DFT results

According to r2SCAN, hexagonal Au1 Cd1 Hf1 (P-62m) has a bulk modulus of 128 GPa.
At the HSE06 level, KMo2Br7 (Fmm2) shows a highest magnetic moment on any atom of 2.02 μB and a magnetic polarization J of 0.00 T.
According to r2SCAN, CsU2O6Cl (Cmmm) has a density ρ of 5.51 g/cc, an E_hull (compound itself excluded from the hull) of 59 meV per atom and a crystal binding energy relative to isolated atoms of 5.99 eV per atom.
In experiments on Ag1 O10 P2 V2 (P21/c), the volume is 12.06 Å³/atom (diffraction). According to r2SCAN+U, monoclinic Ag1 O10 P2 V2 (P21/c) has an atomic volume of 12.0 Å3/atom.
When As1 La1 Rh1 (I41md) is measured, the volume is 21.84 Å³/atom (diffraction). At the PBE level, hexagonal As1 La1 Rh1 (P63/mmc) shows an atomic volume of 22.2 Å3/atom.
According to r2SCAN, cubic Ac1 B6 (Pm-3m) has a density ρ of 6.53 g/cc, an E_hull (compound itself excluded from the hull) of -264 meV per atom, a crystal binding energy relative to isolated atoms of 6.42 eV per atom and a DOS(E_F) of 0.10 per eV per atom.
At the r2SCAN level, NaMn4As3 (P4/mmm) shows a density ρ of 4.68 g/cc and a crystal binding energy relative to isolated atoms of 3.31 eV per atom.
Experimentally, O3 Te1 (α) has a density of 5.07 g/cm³. At the PBE level, cubic O3 Te1 (Fd-3m) shows a density ρ of 4.45 g/cc, an E_hull (compound itself excluded from the hull) of 22 meV per atom and a crystal binding energy relative to isolated atoms of 3.70 eV per atom.
At the r2SCAN+U level, cubic Au1 F6 Fe1 K2 (Fm-3m) shows a density ρ of 4.53 g/cc and an E_hull (compound itself excluded from the hull) of 182 meV per atom.
According to r2SCAN, monoclinic Co3 Ge1 Si2 (P21) has a density ρ of 7.68 g/cc, an E_hull (compound itself excluded from the hull) of 43 meV per atom, a crystal binding energy relative to isolated atoms of 4.88 eV per atom and a DOS(E_F) of 0.18 per eV per atom.
According to r2SCAN+rVV10, FeI2 (P-3m1) has a calculated E_g^dir of 0.42 eV.
As measured, NaCoF3 (Pnma) has a volume of 11.83 Å³/atom (293 K, diffraction). According to r2SCAN, post-perovskite NaCoF3 has an atomic volume of 11.3 Å3/atom.
At the r2SCAN level, AgPdZr2F11 (C2/m) shows a calculated E_g^dir of 1.38 eV.
According to r2SCAN+rVV10, tetragonal Cs1 O2 V1 (I-42d) has an atomic volume of 18.2 Å3/atom.
According to r2SCAN, orthorhombic Be1 Ge1 P2 (Pna21) has a density ρ of 3.41 g/cc, an E_hull (compound itself excluded from the hull) of 13 meV per atom and a crystal binding energy relative to isolated atoms of 3.94 eV per atom.
At the r2SCAN level, cubic Al3 As2 Li3 Sb2 (F-43m) shows a total magnetic moment per atom of 0.00 μB per atom.